First-principles data

DFT-r2SCAN gives YFe2GeP [I4mm] a D(E) averaged from about 0.2 eV below to about 0.2 eV above E<sub>F</sub> of 0.517 states/eV per atom. HLE16 predicts that ordered Rb<sub>0.5</sub>K<sub>2</sub>Li<sub>0.5</sub>As [R-3m, rhombohedral] has a CBM effective mass of 0.26 m_0. SCAN gives InSeBr [P6<sub>3</sub>mc, hexagonal] (remark: doubtful: it includes the strain energy of another functional's geometry) an E<sub>form</sub> of -0.84 eV atom⁻¹. rVV10 gives C5H8F4N2O [C2/c] (+0.75% biaxial strain in the (001) plane) an E<sub>strained</sub> − E<sub>unstrained</sub> of 0.079 meV/atom and an average in-plane stress (tensile positive) of 0.201 GPa. N12 predicts that MgCeNi<sub>2</sub>P<sub>2</sub> [P-3m1, trigonal] (remark: doubtful: it relaxed to a cell whose proportions differ from the given one's by over 8%) has a volume per atom of 14.6 Å^3/atom. DFT-PBEsol predicts that FrMnBi [P4/nmm] has a CBM effective mass of 0.08 m_0. AM05 gives Na<sub>2</sub>GaH<sub>5</sub> [P4/mmm, tetragonal] a volume per atom of 12.4 Å^3/atom. PBEsol+DMFT gives Fe<sub>14</sub>CoNi [I4/mmm, tetragonal] (ε<sub>biax</sub> = -1% in the (001) plane) a calculated energy gap of 0.00 eV. Measurements on AgAlSe2 (chalcopyrite, I-42d) find a band gap of 2.55 eV. r2SCAN+D4 gives AgAlSe<sub>2</sub> [Ibam, orthorhombic] a calculated energy gap of 2.02 eV. r2SCAN+D3(BJ) predicts that ordered ZrPtSe<sub>2.5</sub>Te<sub>1.5</sub> [P3m1, trigonal] (ε<sub>biax</sub> = +2.4% in the (0001) plane) has a D(E) averaged from about 0.4 eV below to about 0.4 eV above E<sub>F</sub> of 0.322 states/eV per atom, an E<sub>strained</sub> − E<sub>unstrained</sub> of 12.19 meV/atom and an average in-plane stress (tensile positive) of 3.265 GPa. In experiments on unstrained FeCo2Ga (Fm-3m), the band gap is 0 eV (metallic, no gap). DFT-PBEsol predicts that L21 FeCo<sub>2</sub>Ga (ε<sub>biax</sub> = +1.6% in the (001) plane) has a calculated energy gap of 0.00 eV. r2SCAN-L predicts that ZrNb<sub>2</sub>Pt [Ama2, orthorhombic] (pressure: 6 GPa) has a calculated energy gap of 0.00 eV. DFT-PBEsol gives LaAgSeSO<sub>8</sub> [P3m1, trigonal] (ε<sub>biax</sub> = -2.4% in the (0001) plane) a volume per atom of 15.2 Å^3/atom. HISS predicts that PuPt<sub>3</sub> [P4/mmm, tetragonal] (remark: not the ground state) has a magnetic moment of 0.00 μ_B/atom. BEEF-vdW gives Mg<sub>3</sub>Cu<sub>2</sub>In<sub>2</sub> [R-3m, rhombohedral] a D(E) averaged from about 0.2 eV below to about 0.2 eV above E<sub>F</sub> of 0.307 states/eV per atom. PET-OMat-S (machine-learned potential) gives Sc<sub>3</sub>SiS<sub>2</sub> [Immm, orthorhombic] (ε<sub>biax</sub> = +0.5% in the (001) plane) an E<sub>strained</sub> − E<sub>unstrained</sub> of 0.530 meV/atom and an average in-plane stress (tensile positive) of 0.894 GPa. WC predicts that Sn5Si3 [P-4m2] has an incompressibility of 54 GPa. r2SCAN+rVV10 gives montroydite (HgO) [Pnma] (+0.75% uniaxial strain along [100]) a reciprocal of the direction-averaged inverse hole effective mass of 1.219 m_0, an E<sub>strained</sub> − E<sub>unstrained</sub> of 0.255 meV/atom and a uniaxial tensile stress (negative in compression) of 0.664 GPa. DFT (LDA) gives Ti<sub>2</sub>Ru<sub>2</sub>CoCuAl<sub>2</sub> [P-4m2, tetragonal] a volume per atom of 12.8 Å^3/atom. DFT-HSE06 gives Sr<sub>3</sub>In<sub>2</sub>O<sub>6</sub> [I4/mmm, tetragonal] a calculated direct band gap of 3.123 eV. DFT-HSE06 gives CoNi<sub>3</sub>Cu<sub>4</sub> [I4/mmm, tetragonal] (pressure: 15 GPa) a D(E) averaged from about 0.2 eV below to about 0.2 eV above E<sub>F</sub> of 0.349 states/eV per atom, a spin polarization P close to the Fermi level of -39.11 % and a largest local spin magnetic moment μ<sub>spin</sub> of 2.246 μ_B. r2SCAN+rVV10 gives SrAsH [R3m, rhombohedral] (ε<sub>biax</sub> = +0.75% in the (0001) plane) a reciprocal of the direction-averaged inverse hole effective mass of 0.285 m_0, a median energy of optical excitations of 4.532 eV, an E<sub>strained</sub> − E<sub>unstrained</sub> of 0.532 meV/atom and an average in-plane stress (tensile positive) of 0.558 GPa. DFT-PBEsol gives Zn<sub>2</sub>In<sub>2</sub>GaGe [P-1, triclinic] (P-1 ordered phase, 67% dissimilar pairs) a D(E) averaged from about 0.4 eV below to about 0.4 eV above E<sub>F</sub> of 0.366 states/eV per atom, a G<sub>Hill</sub> of 17.10 GPa, an isotropic Young's modulus in the Voigt–Reuss–Hill (VRH) scheme of 46.83 GPa, a Γ-point frequency of the computational cell's topmost phonon branch of 188.9 cm^-1, an E − E(P1 ordering) of 3.967 meV/atom and a Poisson's ratio (Hill) of 0.369. DFT-PBEsol gives FeGa<sub>4</sub>Al [I4/mcm, tetragonal] (ε = +3% along [110], all other strain components zero) a mean nearest-neighbor separation of 2.506 Å, a minimum first-shell coordination distance d<sub>min</sub> of Al of 2.375 Å and a maximum distance from Al to its first-shell neighbors of 2.375 Å.